First-principles data

Calculations on the (110) face of cadmium telluride (CdTe) (film 4.6 angstroms in thickness) with HSE06@PBE yield a calculated E_gap of 2.70 eV. As measured, bulk CdTe (F-43m) has a band gap of 1.45 eV (298 K).

With revPBE, we obtain for Ge substituting for Si (next to 2 Mo, 5 Si and 3 W) in ordered W0.5Mo0.5Si2 (P21/m) (1/16 substitution) a DOS near EF (about ±0.4 eV) of 0.126 states/eV per atom.

With revPBE, we obtain for gallium(III) phosphide (GaP) an average volume per atom of 21.7 A^3/atom. Measurements on it find a volume of 20.24 Å³/atom (diffraction).

Calculations on ordered W0.5Mo0.5SSe (P-6m2) with PBEsol0 yield a calculated widest gap in the density of states around EF of 1.781 eV and a calculated energy gap between occupied and unoccupied states of 1.781 eV. In experiments on W0.5Mo0.5SSe (alloy, P63/mmc), the optical gap is 1.74 eV (nanostructure, UV-Vis absorbance).